* C$_{10}$H$_{10}$O$_{4}$Se$_{2}$ [P$\bar{1}$, #2]: TPSSh theoretical minimum direct band gap 3.836 eV
* Bi$_{2}$Se$_{2}$Te [R3m, #160]: PBE0 theoretical minimum direct band gap 1.332 eV [observed: Bi2Se2Te (alloy, R-3m): band gap 0.25 eV (ARPES at 10-80 K)]
* C$_{4}$H$_{3}$F$_{2}$N [Pbca, #61], at 1 GPa: GW (G0W0 from r2SCAN) theoretical minimum direct band gap 6.036 eV
* In$_{2}$Zn$_{2}$As$_{2}$SeS [Pm, #6]: r2SCAN theoretical minimum direct band gap 0.567 eV
* Al$_{2}$Ga$_{4}$PSb$_{5}$ [P3m1, #156], +0.75% uniaxial strain along [1-100]: HSE06 theoretical minimum direct band gap 0.400 eV
* TlNa$_{2}$PS$_{4}$ [I$\bar{4}$2m, #121]: HSE06 theoretical minimum direct band gap 3.905 eV
* VRb$_{3}$Te$_{4}$ [I$\bar{4}$3m, #217]: HSE06 theoretical minimum direct band gap 1.525 eV, elastic stiffness constant C$_{11}$ 24.68 GPa, elastic stiffness constant C$_{12}$ 4.03 GPa, elastic stiffness constant C$_{44}$ -3.29 GPa
* Al$_{2}$Ga$_{3}$P$_{4}$Sb [Imm2, #44], +4.5% biaxial strain in the (001) plane, other dimensions held: GW (G0W0 from r2SCAN) theoretical minimum direct band gap 1.512 eV
* PtSeO$_{4}$ [Cmcm, #63], at 7.5 GPa: HSE06 theoretical minimum direct band gap 2.017 eV, directionally averaged hole effective mass (harmonic mean) 2.852 m_e
* C$_{5}$FeO$_{5}$ [C2/c, #15], +2% biaxial strain in the (001) plane, other dimensions held: r2SCAN+D3(BJ) theoretical minimum direct band gap 3.943 eV
* UCu₂P₂O₁₀ [C2/m], biaxial ε∥ = +3%, (010) plane: HSE03 theoretical minimum direct band gap 3.489 eV, maximum spin magnetic moment on a single atom 0.785 Bohr magnetons
* Ga$_{2}$S$_{2}$Te [I4$_{1}$md, #109], -3% biaxial strain in the (110) plane: DD-PBE0 theoretical minimum direct band gap 2.955 eV
* α-As$_{2}$Te$_{3}$, +3% uniaxial strain along [001]: r2SCAN+rVV10 theoretical minimum direct band gap 0.650 eV [observed: unstrained As2Te3 (C2/m): band gap 1.0 eV (298 K)]
* Au$_{2}$TlKI$_{4}$ [I222, #23], -1.2% biaxial strain in the (010) plane: r2SCAN theoretical minimum direct band gap 2.902 eV
* GaSF [P3m1], at 1 GPa: HSE06+D3 theoretical minimum direct band gap 4.643 eV, directionally averaged hole effective mass (harmonic mean) 0.567 m_e
* AsTe$_{2}$ [C2/m, #12]: M06-SX theoretical minimum direct band gap 0.646 eV
* B$_{2}$Al$_{5}$P$_{7}$ [R3m, #160]: HSE06 theoretical minimum direct band gap 1.981 eV
* ordered Cd$_{0.25}$Zn$_{0.75}$O [R$\bar{3}$m, #166]: M06-SX theoretical minimum direct band gap 2.253 eV [observed: Cd0.25Zn0.75O (alloy, P63mc): band gap 2.46 eV (film, near-band-edge luminescence)]
* AlGa$_{3}$In$_{4}$P$_{8}$ [P$\bar{4}$m2, #115]: HSE06 theoretical minimum direct band gap 1.960 eV, median ħω of optical transitions 5.157 eV
* C$_{4}$H$_{8}$N$_{10}$O$_{8}$ [P$\bar{1}$, #2], at 3 GPa: rVV10 theoretical minimum direct band gap 2.511 eV
* MgAg$_{2}$SiS$_{4}$ [Pmn2$_{1}$, #31]: LAK theoretical minimum direct band gap 2.505 eV
* Zn$_{2}$BeTe$_{3}$ [Cmc2$_{1}$, #36]: DD-r2SCANH theoretical minimum direct band gap 2.908 eV, median ħω of optical transitions 5.811 eV
* C$_{14}$H$_{12}$F$_{4}$I$_{2}$N$_{2}$ [P2$_{1}$/c, #14]: HSE06+D3 theoretical minimum direct band gap 4.439 eV
* Al$_{2}$In$_{4}$Sb$_{3}$As$_{3}$ [P$\bar{4}$m2, #115], on the lattice of In4Ga2Sb3As3: HSE06 theoretical minimum direct band gap 0.501 eV
* Pb$_{2}$InYO$_{7}$ [Imma, #74], on the lattice of YInRu2O7: HSEsol theoretical minimum direct band gap 2.186 eV
* GeSbF$_{5}$ [P1, #1]: r2SCAN+rVV10 theoretical minimum direct band gap 4.811 eV
* C$_{18}$H$_{10}$S$_{4}$ [P$\bar{1}$, #2], at 8 GPa: GW (G0W0 from r2SCAN) theoretical minimum direct band gap 1.343 eV
* Ca2CdO3 [P-3m1]: PBEsol theoretical minimum direct band gap 2.672 eV
* ScCa$_{2}$O$_{3}$F [P4/nmm, #129]: DD-r2SCANH theoretical minimum direct band gap 6.747 eV
* SnAg$_{2}$Se$_{2}$Te [Cmc2$_{1}$, #36], at 0.5 GPa: PBE0-1/3 theoretical minimum direct band gap 2.117 eV
* Mg2SnSe4 [Fd-3m], -0.8% biaxial strain in the (001) plane: HSE06 theoretical minimum direct band gap 0.512 eV, strain energy per atom 0.785 meV/atom, mean biaxial stress (tension positive) -0.597 GPa
* Mg$_{2}$GeO$_{4}$ [I$\bar{4}$2d, #122], -1.5% biaxial strain in the (001) plane: DD-r2SCANH theoretical minimum direct band gap 7.044 eV [observed: Mg2GeO4 (spinel, Fd-3m): optical gap 5.1 eV (film, spectroscopic ellipsometry)]